r²SCAN+rVV10 predicts that In2S3 (R3m) (no spin) has a volume of 23.9 Å³ per atom. In the lab, In2S3 (R-3c) shows a volume of 21.83 Å³/atom (diffraction).
r²SCAN+U gives WRuO4 (P-42_1m) an enthalpy of formation of -1.70 eV atom⁻¹.